## InMnKF6 [P-31c]
r2SCAN+U results
volume per atom: 17 Å3/atom

## C4H6Mn2O6 [P21/c]
r2SCAN+U+rVV10 results
volume per atom: 9 Å3/atom
expt.: volume 9.60 Å³/atom (120 K, diffraction)

## Bi4Mg2ThBa2 [C2/m]
r2SCAN+rVV10 results
volume per atom: 35 Å3/atom

## YTl2NaF6 [C2/m]
DFT (r2SCAN) results
volume per atom: 17 Å3/atom

## Ru2Ba2Ge2N [C2/m]
DFT (r2SCAN) results
volume per atom: 23 Å3/atom

## Bi3BO6 [Pnma]
DFT (r2SCAN) results
volume per atom: 15 Å3/atom

## ZnNb3C2 [P63/mmc]
DFT (r2SCAN) results
volume per atom: 13 Å3/atom

## WFeNiIr [I-4m2]
DFT (r2SCAN) results
volume per atom: 13 Å3/atom

## La2Rh12Sb7 [P-3]
DFT (r2SCAN) results
volume per atom: 19 Å3/atom

## Ti2RhPt6 [C2/m]
DFT (r2SCAN) results
volume per atom: 15 Å3/atom

## V4GeC2P [P-6m2]
DFT (r2SCAN) results
volume per atom: 11 Å3/atom

## Ba2CuSnS5 [Cmc21]
r2SCAN+rVV10 results
volume per atom: 25 Å3/atom

## Mg2Cu3SbO6 [R-3c]
DFT (r2SCAN) results
volume per atom: 12 Å3/atom

## C7H18Br2N4OPdS [P-1]
r2SCAN+rVV10 results
volume per atom: 10 Å3/atom

## PdMgLaSi2 [I-4m2]
DFT (r2SCAN) results
volume per atom: 19 Å3/atom

## Ra5IrBr5 [C2/m]
r2SCAN+rVV10 results
volume per atom: 44 Å3/atom